Simulation summary

PBEsol gives the point defect Pd_Ir in IrAl₃ [P6₃/mmc, No. 194] (25% Pd substitution) a mean density of states in a window of roughly ±0.4 eV centred on EF of 0.268 states/eV per atom.
r²SCAN+SOC predicts that Ta₈Rh [I4/mmm, No. 139] has a mean density of states in a window of roughly ±0.4 eV centred on EF of 0.897 states/eV per atom.
LDA gives the point defect O_C in tetragonal yttrium dicarbide (1/16 substitution) a mean density of states in a window of roughly ±0.4 eV centred on EF of 0.265 states/eV per atom.
PBEsol gives the point defect Ir_Co in FeCoSi [Pnma, No. 62] (25% Ir substitution) a mean density of states in a window of roughly ±0.4 eV centred on EF of 1.074 states/eV per atom, a spin polarization P close to the Fermi level of -22.09 %, a net spin magnetic moment per cell of 5.663 μ_B and a maximum local spin moment of 1.981 μ_B.
PBEsol predicts that the point defect V_Ta× (site 1 of 3) in Ta₃MoSi₂C₆ [P3m1, No. 156] (48 atoms/cell) has a mean density of states in a window of roughly ±0.4 eV centred on EF of 0.402 states/eV per atom.
PBEsol gives MnRh₆Cd₄In [Amm2, No. 38] a mean density of states in a window of roughly ±0.4 eV centred on EF of 0.740 states/eV per atom, a spin polarization P close to the Fermi level of 22.86 %, a maximum local spin moment of 3.462 μ_B and an alloy formation enthalpy from the Cmmm parent compounds MnRh₆In₅ and MnRh₆Cd₅ of -9.021 meV per atom.
r²SCAN+SOC predicts that L10 CoPt has a mean density of states in a window of roughly ±0.4 eV centred on EF of 0.869 states/eV per atom, a maximum local spin moment of 2.137 μ_B and a max. abs. orbital moment on a single atom of 0.103 μ_B. As measured, CoPt (P4/mmm) has an ordered moment of 1.7 μB (for Co, on a powder).
HSE06 gives a neutral Al vacancy in YAu2GaAl [P4/nmm] (30-atom cell) a mean density of states in a window of roughly ±0.4 eV centred on EF of 0.411 states/eV per atom.
r²SCAN+rVV10 predicts that Ti₃B₄ [C2/m, No. 12] has a mean density of states in a window of roughly ±0.4 eV centred on EF of 0.363 states/eV per atom.
HSE06 gives Ru2Co3Cu5 [P-6m2] a mean density of states in a window of roughly ±0.4 eV centred on EF of 0.447 states/eV per atom, a spin polarization P close to the Fermi level of -24.95 % and a maximum local spin moment of 2.135 μ_B.
HSE06 predicts that Ti₂Rh₃Cu [P-3m1, No. 164] has a mean density of states in a window of roughly ±0.4 eV centred on EF of 0.218 states/eV per atom.
rMS-RPBEl gives Sc5Pt4Zn [P4/mmm] a mean density of states in a window of roughly ±0.4 eV centred on EF of 0.568 states/eV per atom.
MS1 predicts that La₈Sb₃As₂S₃ [C2/m, No. 12] has a mean density of states in a window of roughly ±0.4 eV centred on EF of 0.361 states/eV per atom and an alloy formation enthalpy from the R-3m parent compounds La₈As₅S₃ and La₈Sb₅S₃ of 27.51 meV per atom.
r²SCAN+rVV10 predicts that the point defect Ru_Ir in ZrIrP [P31m, No. 157] (1/9 substitution) has a mean density of states in a window of roughly ±0.4 eV centred on EF of 0.488 states/eV per atom.
PBEsol predicts that the point defect V_Ag× (site 2 of 4) in Ag₇Cu [P4/mmm, No. 123] (32 atoms/cell) has a mean density of states in a window of roughly ±0.4 eV centred on EF of 0.284 states/eV per atom.
r2SCAN gives CoAgCu₆ [P4/mmm, No. 123] a mean density of states in a window of roughly ±0.4 eV centred on EF of 0.355 states/eV per atom, a spin polarization P close to the Fermi level of -20.38 % and a maximum local spin moment of 1.829 μ_B.
LDA predicts that In₃S₄ [I4₁/amd, No. 141] has a mean density of states in a window of roughly ±0.4 eV centred on EF of 0.320 states/eV per atom.
MS-B86bl predicts that Ti₂W₅ [R-3m, No. 166] has a mean density of states in a window of roughly ±0.4 eV centred on EF of 0.827 states/eV per atom.
r2SCAN gives Ru2CoAl3 [P4/mmm] a mean density of states in a window of roughly ±0.4 eV centred on EF of 0.625 states/eV per atom.
rev-vdW-DF2 predicts that HfSTe [Pm, No. 6] has a mean density of states in a window of roughly ±0.4 eV centred on EF of 0.185 states/eV per atom.
HSE06 gives Fe substituting for Rh in YbRh2Si2 [I4/mmm] (1 in 10) (remark: doubtful) a mean density of states in a window of roughly ±0.4 eV centred on EF of 0.295 states/eV per atom.
TPSS predicts that Ta₄AlC₃ MAX phase has a mean density of states in a window of roughly ±0.4 eV centred on EF of 0.314 states/eV per atom.
MS-B86bl gives the point defect Cd_Pt in L10 NiPt (12.5% Cd substitution) (remark: doubtful: the cells may be in different spin or electronic states, so their differences needn't come from the stated change) a mean density of states in a window of roughly ±0.4 eV centred on EF of 1.054 states/eV per atom, a spin polarization P close to the Fermi level of -46.98 %, a net spin magnetic moment per cell of 8.558 μ_B and a maximum local spin moment of 0.830 μ_B.
r2SCAN predicts that the point defect Zn_Rh in Ba₆RhPd₂Au [R3, No. 146] (1/4 substitution) has a mean density of states in a window of roughly ±0.4 eV centred on EF of 0.628 states/eV per atom.
PBEsol gives TiPd7 [C2/m] (remark: doubtful: it relaxed to a cell whose proportions differ from the given one's by over 8%) a mean density of states in a window of roughly ±0.4 eV centred on EF of 0.872 states/eV per atom.
r²SCAN+rVV10+SOC predicts that ordered Ta₀.₇₅Nb₁.₂₅C [P3m1, No. 156] has a mean density of states in a window of roughly ±0.4 eV centred on EF of 0.318 states/eV per atom.
r²SCAN+rVV10 gives Ag substituting for Pt in orthorhombic PtSi [Pnma] (1 in 16) a mean density of states in a window of roughly ±0.4 eV centred on EF of 0.245 states/eV per atom.
HSE06 predicts that the point defect v_C× (site 1 of 6) in VSiC₂ [P3m1, No. 156] (48 atoms/cell) has a mean density of states in a window of roughly ±0.4 eV centred on EF of 0.222 states/eV per atom.
HSE06 gives the point defect Co_Cu× in CuCoAs [P4/nmm, No. 129] (24 atoms/cell) a mean density of states in a window of roughly ±0.4 eV centred on EF of 0.224 states/eV per atom, a spin polarization P close to the Fermi level of 28.80 %, a net spin magnetic moment per cell of 15.07 μ_B and a maximum local spin moment of 1.844 μ_B.
LDA gives the point defect Al_Ge in Sc₈Ge₃BiTe₄ [R-3m, No. 166] (1/6 substitution) a mean density of states in a window of roughly ±0.4 eV centred on EF of 0.345 states/eV per atom.
r²SCAN+SOC gives the point defect V_Ga× (10-fold site) in BaIr₂PdGa₄ [R-3m, No. 166] (32 atoms/cell) a mean density of states in a window of roughly ±0.4 eV centred on EF of 0.401 states/eV per atom.
PBEsol predicts that Hf₃TiTa₄Si₄ [Amm2, No. 38] has a mean density of states in a window of roughly ±0.4 eV centred on EF of 0.504 states/eV per atom and an alloy formation enthalpy from the I4/mmm parent compounds TiTaSi and HfTaSi of 9.324 meV per atom.